DFT results

- Y2Zn4AlGa3 [C222]: DFT-PBEsol atomic volume 18 Å³/atom
- In<sub>2</sub>GaP<sub>3</sub> [I-4m2]: mBEEF atomic volume 24 Å³/atom
- BaCo<sub>2</sub>Cu [Cm]: DFT-HSE06 (remark: doubtful) atomic volume 23 Å³/atom
- F [I4/m], pressurized to 0.5 GPa: r2SCAN+D3(BJ) (remark: doubtful) atomic volume 15 Å³/atom
- Mg<sub>3</sub>Ir<sub>2</sub>RhAl<sub>3</sub> [P-62m]: r2SCAN+SOC atomic volume 15 Å³/atom
- Pb<sub>3</sub>Zn<sub>3</sub>Se<sub>5</sub>Te [P3m1]: DFT (LDA) atomic volume 29 Å³/atom
- Hf<sub>3</sub>VSi<sub>2</sub> [Cmmm]: MS0 atomic volume 17 Å³/atom
- Ni<sub>2</sub>Si [Fm-3m]: DFT (LDA) atomic volume 12 Å³/atom [observed: Ni2Si (P63/mmc): volume = 10.51 Å³/atom (diffraction)]
- Rb<sub>2</sub>PdF<sub>5</sub> [P4/mmm], pressurized to 2.5 GPa: DFT-r2SCAN atomic volume 18 Å³/atom
- HgZn<sub>7</sub>S<sub>6</sub>Te<sub>2</sub> [P3m1], biaxial ε<sub>∥</sub> = +2%, (0001) plane: Stillinger-Weber (force field) atomic volume 23 Å³/atom
- Ca<sub>6</sub>HfSe<sub>2</sub>S<sub>6</sub> [Fm-3m]: MACE-MPA-0 (machine-learned potential) atomic volume 26 Å³/atom
- In2Al5As4Bi3 [R3m], +0.8% uniaxial strain along [1-100]: DFT-HSE06 atomic volume 28 Å³/atom
- CaMg<sub>2</sub>NP [P4/mmm]: DFT-r2SCAN atomic volume 17 Å³/atom
- CaO<sub>2</sub> [Immm]: DFT-HSE06 atomic volume 13 Å³/atom
- wurtzite AlSb: DFT-PBEsol atomic volume 29 Å³/atom [observed: AlSb (F-43m): volume = 28.86 Å³/atom (diffraction)]
- La<sub>4</sub>IrZn<sub>3</sub> [P4/mmm]: DFT-HSE06 atomic volume 26 Å³/atom
- Fe<sub>8</sub>SbAs<sub>2</sub>P [Imm2]: SevenNet-l3i5 (machine-learned potential) atomic volume 13 Å³/atom
- Ti<sub>3</sub>In<sub>3</sub>Al<sub>2</sub> [P-62m]: DFT-r2SCAN atomic volume 18 Å³/atom
- RbAuC<sub>2</sub> [P4/mmm], -1.5% axial strain in the [001] direction: DFT-r2SCAN atomic volume 26 Å³/atom
- rock-salt PbSe [Fm-3m], at 4 GPa: GFN1-xTB (tight binding) atomic volume 25 Å³/atom [observed: PbSe (Fm-3m) at ambient pressure: volume = 28.45 Å³/atom (120 K, diffraction)]
- YRu<sub>2</sub>GeP [I4mm]: AM05 atomic volume 16 Å³/atom
- AlGa<sub>2</sub>Ge [P4/mmm]: DFT-HSE06 atomic volume 18 Å³/atom
- TaVSi [Imma]: MACE-MPA-0 (machine-learned potential) atomic volume 15 Å³/atom
- Sc<sub>2</sub>GaAlN<sub>4</sub> [P2/m], -1% axial strain in the [100] direction: DFT-r2SCAN atomic volume 10 Å³/atom